Calculations on V2Pt (space group Fmmm) with r2SCAN yield a net spin moment of 0.00 μ_B/atom.
With r2SCAN+U, we obtain for monoclinic Cs3NpCl8 (space group Cc, monoclinic) a net spin moment of 0.17 μ_B/atom.
With r2SCAN+rVV10, we obtain for TiNb3Te6 (space group P6322) a net spin moment of 0.11 μ_B/atom.
With r2SCAN, we obtain for rhombohedral Ba3CaRuO6 (space group R-3c, rhombohedral) a net spin moment of 0.00 μ_B/atom.
Calculations on monoclinic Li3Ce2NpS6 (space group C2/m, monoclinic) with r2SCAN yield a net spin moment of 0.00 μ_B/atom.
Calculations on orthorhombic Zr6NiRu5 (space group Immm, orthorhombic) with r2SCAN yield a net spin moment of 0.00 μ_B/atom.
Calculations on orthorhombic Ti3VZn2 (space group Cmmm, orthorhombic) with r2SCAN yield a net spin moment of 0.00 μ_B/atom.
Measurements on Sr2CrOsO6 (R-3) find a saturation moment per atom of 0.022 μB (polycrystal, 4.5 K, vibrating-sample magnetometry up to 35 T). With r2SCAN+U, we obtain for double perovskite Sr2CrOsO6 (space group R-3, rhombohedral) a net spin moment of 0.00 μ_B/atom.
Calculations on Cu2FeSnS4 (space group P-42m) with r2SCAN yield a net spin moment of 0.00 μ_B/atom.
With r2SCAN+rVV10, we obtain for tetragonal LaYAs (space group I4/mmm, tetragonal) a net spin moment of 0.16 μ_B/atom.
Calculations on orthorhombic Ti5Co6Pd (space group Cmmm, orthorhombic) with r2SCAN yield a net spin moment of 0.00 μ_B/atom.
Calculations on orthorhombic ScFeGa2 (space group Cmcm, orthorhombic) with r2SCAN yield a net spin moment of 0.55 μ_B/atom.
With r2SCAN, we obtain for tetragonal UFe2Ge2 (space group I4/mmm, tetragonal) a net spin moment of 0.50 μ_B/atom.
With r2SCAN+U+rVV10, we obtain for Cr(NH3)2HP2O7·3H2O (space group P-1) a net spin moment of 0.00 μ_B/atom.
With r2SCAN, we obtain for hexagonal Gd3Ag3GeSi2 (space group P-62m, hexagonal) a net spin moment of 0.00 μ_B/atom.
Calculations on SrLaMg (space group I4mm) with r2SCAN yield a net spin moment of 0.00 μ_B/atom.
Calculations on Yb4Mn2Sn5 (space group C2/m) with r2SCAN yield a net spin moment of 0.00 μ_B/atom.
Calculations on trigonal KTlMoCl6 (space group P-31c, trigonal) with r2SCAN+U+rVV10 yield a net spin moment of 0.00 μ_B/atom.
Calculations on Cr3O5(OH) (space group Cm) with r2SCAN+U yield a net spin moment of 0.70 μ_B/atom.
Calculations on orthorhombic Ba2Cu3O6 (space group Fmmm, orthorhombic) with r2SCAN yield a net spin moment of 0.09 μ_B/atom.
With r2SCAN+U, we obtain for Li6NpO6 (space group R-3m) a net spin moment of 0.00 μ_B/atom.
With r2SCAN+U, we obtain for Ga2V4O9 (space group C2/c) a net spin moment of 0.00 μ_B/atom.
With r2SCAN, we obtain for hexagonal Sc2Co12As7 (space group P-6, hexagonal) a net spin moment of 0.44 μ_B/atom.
Calculations on V2Fe3Al3 (space group Immm) with r2SCAN yield a net spin moment of 0.00 μ_B/atom.